DFT results

Task: estimate the GGA-PBE result for the (10-10) surface of Al₅W (P6₃22, #182) (8.5 Å thick film).
Answer: density of states within about 0.2 eV of the Fermi energy 0.505 states/eV per atom

As measured, Mg2Ge (Fm-3m) has a band gap of 0.57 eV (CaF2 type, indirect, optical).
Task: estimate the LDA result for cubic Mg₂Ge.
Answer: calculated maximum bandgap in the neighbourhood of the Fermi energy 0.400 eV and calculated occupied-unoccupied gap 0.400 eV

Task: estimate the LDA result for Zr₂HfN₃ (P-3m1, #164) (remark: doubtful: it includes the strain energy of another functional's geometry).
Answer: E_form -2.42 eV/atom

Q: What does LDA give for a 2D sheet of GeBi₂Te₄ (R-3m, #166) (1 monolayer)?
A: The CBM depth below vacuum is 4.49 eV.

Task: estimate the LDA result for the (001) surface of Ta2VC3 (Immm) (9.1 Å film).
Answer: calculated E_gap 0.00 eV

Q: What does HSE06@PBE give for AlGa₂In₂P₅ (Cm, #8)?
A: The calculated E_gap is 2.14 eV.

Q: What does vdW-DF-cx give for a neutral Al-on-Te antisite defect (next to 3 Al and 3 Ge) in Ge₂SbAlTe₅ (P3m1, #156) (36-atom supercell)?
A: The calculated occupied-unoccupied gap is 0.000 eV.

Q: What does GGA-PBEsol give for the (010) surface of thenardite-type Ag₂SO₄ (5.7 Å thick film)?
A: The E_vac − E_VBM is 6.31 eV.

Experiment gives ZnNi (P4/mmm) a volume of 12.19 Å³/atom (diffraction).
Q: What does WC give for beta1-ZnNi?
A: The volume per atom is 11.5 A^3/atom.

Q: What does r²SCAN give for Al₃Sc₂YN₆ (P2/m, #10)?
A: The effective mass of electrons is 0.34 m_e.

Task: estimate the vdW-DF-cx result for the (11-20) surface of AlBN₂ (P3m1, #156) (4.3 Å thick film).
Answer: CBM depth below vacuum 3.42 eV

Q: What does GGA-PBEsol give for the (11-20) surface of WC-type NbN (P-6m2, #187) (4.4 Å thick film)?
A: The density of states within about 0.2 eV of the Fermi energy is 0.833 states/eV per atom.